We ran PBEsol on neutral H at an interstitial site in monoclinic InGa2Al3Sb6 (Cm) (36-atom supercell, referenced to the pure elements) (remark: doubtful) and found that its defect formation energy is 1.19 eV.
We ran HSE06 on substitutional Gd on the Y site (next to 1 Bi, 2 P and 3 Te) in triclinic Y6BiP2Te3 (P-1) (1/18 substitution) and found that its substitutional energy is 0.11 eV.
We ran PBEsol on pyrite-type RuS2 and found that its cell volume per atom is 14.5 Å^3/atom. Experiment gives RuS2 (Pa-3) a volume of 14.72 Å³/atom (diffraction).
When tetragonal HfRh2Co (P4/mmm) is calculated with r2SCAN, the cell parameter a is 4.033 Å and the unit-cell parameter c is 3.618 Å.